Task: estimate the LDA result for BaSrRu2O6 (Imm2).
Answer: magnetization M 0.30 μB per atom

Q: What does PBEsol give for RbCuMnN2 (P-4m2)?
A: The magnetization M is 0.59 μB per atom.

Q: What does PBEsol give for MnRhAuSn (F-43m) (at p = 15 GPa)?
A: The magnetization M is 0.97 μB per atom.

Q: What does PBEsol give for NiAg (P-6m2) (remark: doubtful)?
A: The magnetization M is 0.13 μB per atom.

Q: What does PBE+U give for Na2MnZnF6 (P4/mmm)?
A: The magnetization M is 0.00 μB per atom.

Q: What does r2SCAN give for Cr6ReO12 (R-3)?
A: The magnetization M is 1.00 μB per atom.

Task: estimate the PBE+U result for Cu2Cr3NbO8 (P6_3mc).
Answer: magnetization M 0.64 μB per atom

Q: What does AM05 give for IrCo3 (Pm-3m)?
A: The magnetization M is 0.96 μB per atom.

Q: What does r2SCAN give for VAsH (Cmmm) (remark: not the ground state)?
A: The magnetization M is 0.21 μB per atom.

Task: estimate the PBE result for kagome LuMn6Sn6 (P6/mmm).
Answer: magnetization M 0.98 μB per atom

Q: What does r2SCAN+rVV10 give for Sr2FeNbO6 (P4/mmm)?
A: The magnetization M is 0.47 μB per atom.

Task: estimate the r2SCAN+rVV10 result for Sr3Fe2O5Br2 (I4/mmm) (remark: not the ground state).
Answer: magnetization M 0.79 μB per atom

Q: What does PBE give for AgCuO4 (Imma) (+2% strain along the [010] axis, no transverse cell relaxation)?
A: The magnetization M is 0.05 μB per atom.

Q: What does PBEsol give for Mg3FeSi2O8 (Pmc2_1) (+2.25% strain along the [010] axis, no transverse cell relaxation)?
A: The magnetization M is 0.29 μB per atom.

Task: estimate the PBEsol result for ScFe6Ge6 (P6/mmm) (AFM, alternating (0001) planes).
Answer: magnetization M 0.00 μB per atom

Q: What does TPSS give for TiBrCl (P4/nmm)?
A: The magnetization M is 0.67 μB per atom.

Task: estimate the LDA result for NiPd3 (Pm-3m) (same cell size and shape as Al3Ni) (remark: doubtful).
Answer: magnetization M 0.32 μB per atom

Task: estimate the LDA (VWN) result for CaMn2Pb2 (I4/mmm) (AFM, alternating (100) planes).
Answer: magnetization M 0.00 μB per atom

Measurements on Ni0.75Pd0.25 (alloy, Fm-3m) find a saturation moment per atom of 0.59 μB.
Task: estimate the r2SCAN result for Ni3Pd (P-6m2).
Answer: magnetization M 0.64 μB per atom

Experimentally, unstrained TbN (Fm-3m) has a saturation moment per atom of 3.15 μB (0 K).
Task: estimate the WC result for rock salt TbN (+1.6% uniaxial deformation along [111]).
Answer: magnetization M 3.10 μB per atom

Q: What does PBE give for an isolated sheet of FeI2?
A: The magnetization M is 1.33 μB per atom.

Task: estimate the PBEsol result for MnFe2Pt3Ni6 (Pmm2).
Answer: magnetization M 1.19 μB per atom

Task: estimate the PBEsol result for Co2Pd (Immm) (ε_biax = -1.5% in the (001) plane).
Answer: magnetization M 1.26 μB per atom

When AlNi3 (Pm-3m) is measured, the saturation moment per atom is 0.0575 μB (L12).
Task: estimate the PBE result for L12 AlNi3.
Answer: magnetization M 0.17 μB per atom

Q: What does PBE+U give for Mn6GaO8 (R-3m)?
A: The magnetization M is 1.79 μB per atom.

Task: estimate the PBE result for RuCo2Cu (Imm2).
Answer: magnetization M 0.79 μB per atom

Task: estimate the PBE result for PdNi2 (C2/c) (ε_biax = +1.6% in the (010) plane).
Answer: magnetization M 0.57 μB per atom

Task: estimate the AM05 result for CoCu4 (R-3m).
Answer: magnetization M 0.31 μB per atom

Task: estimate the WC result for Y2Fe17C3 (R-3m).
Answer: magnetization M 1.38 μB per atom

Q: What does r2SCAN+rVV10 give for MoReS4 (P-6m2) (at p = 1 GPa)?
A: The magnetization M is 0.14 μB per atom.

Q: What does mBJ give for Mg4CdCuO6 (P2/m)?
A: The magnetization M is 0.08 μB per atom.

Q: What does LDA give for Cu3Co (Imm2)?
A: The magnetization M is 0.30 μB per atom.